Computed values

GGA-PBE gives NaAcTe2 [No. 225] an E_form of -1.27 eV per atom.

r²SCAN predicts that perovskite Ti3AlC has a cell volume per atom of 14.5 Å³/atom.

r²SCAN predicts that Li2Mg5Ni3O10 [P1] has an E_form of -2.22 eV per atom.

vdW-DF-cx gives TlBSe2S [No. 9] an E_form of -0.32 eV per atom.

r²SCAN predicts that CaCr2Te4 [Fd-3m] has a density ρ of 5.02 g/cm3, an energy above the lowest-energy combination of other phases of 146 meV atom⁻¹ and an atomisation energy per atom of 3.32 eV per atom.

r2SCAN+rVV10 predicts that lithium hexafluoroplumbate(IV) [No. 148] has a B_0 of 30 GPa.

r²SCAN gives ScMn2Ga3 [No. 123] a B_0 of 84 GPa.

r2SCAN+U predicts that K3FeF6 [No. 14] has a theoretical minimum direct energy gap of 4.95 eV.

Experiment gives GdFe2 (Fd-3m) a formation enthalpy of -34.79 kJ/mol (298 K, solution calorimetry in molten Al). GGA-PBE predicts that cubic Laves phase GdFe2 has an E_form of -0.07 eV per atom.

r2SCAN+U predicts that Rb2FeO(PO4) [No. 9] has an E_form of -2.25 eV per atom.

r2SCAN+U predicts that CuCr3O6 [No. 146] has a density ρ of 5.45 g/cm3.

GGA-PBE predicts that FeHf(BO3)2 [No. 2] has a magnetic moment of 0.00 Bohr magnetons per atom.

r2SCAN+U gives AgNiF3 [No. 63] a cell volume per atom of 12.1 Å³/atom.

r²SCAN gives Li2CrNbO4 [No. 194] an E_form of -2.52 eV per atom.

Experimentally, SrF2 (cubic, Fm-3m) has a density of 4.277 g/cm³ (single crystal, 300 K). HSE predicts that Ni2In-type strontium difluoride [No. 194] has a theoretical minimum direct energy gap of 8.16 eV, a density ρ of 4.84 g/cm3 and an energy above the lowest-energy combination of other phases of 172 meV atom⁻¹.

HSE gives SrIn2As2 [P63/mmc] a theoretical minimum direct energy gap of 0.28 eV.

GGA-PBE gives TmBi2O4I [No. 123] a shear modulus μ of 37 GPa and a Young's modulus E of 94 GPa.

r2SCAN+U predicts that Mg2FeOsO6 [R3] has a μ_0M_s of 0.22 T.

r²SCAN gives CaEu3S4 [No. 221] a magnetic moment of 2.62 Bohr magnetons per atom.

GW (G₀W₀@HSE06) gives MgZnTeSe [No. 160] a theoretical bandgap energy of 3.21 eV.

r2SCAN+rVV10 gives orthorhombic Bi2Se3 [Pnma] a valence-band-edge weight projected onto bismuth s orbitals of 6 %.

GGA-PBEsol gives WFe4NiAl4 [No. 129] a cell volume per atom of 11.7 Å³/atom.

r²SCAN predicts that Lu6VSb2 [No. 63] has a magnetic moment of 0.03 Bohr magnetons per atom.

r2SCAN+D4 gives P8Se12 [No. 2] a magnetic moment of 0.00 Bohr magnetons per atom.